r2SCAN+U shifted to the HSE06 gap run on Fe₂Mo₃O₈ in Cmc2₁, #36 finished: refractive index at long wavelengths = 2.67, electronic permittivity = 7.12, refractive index at 589 nm = 3.02, birefringence at long wavelengths = 0.482, birefringence at 589 nm = 0.641, onset of direct absorption at 1 per μm = 1.99 eV; vs expt.: Fe2Mo3O8 (hexagonal polar, P63mc): electronic permittivity = 5.8 (single crystal, along c, 5 K, infrared reflectivity)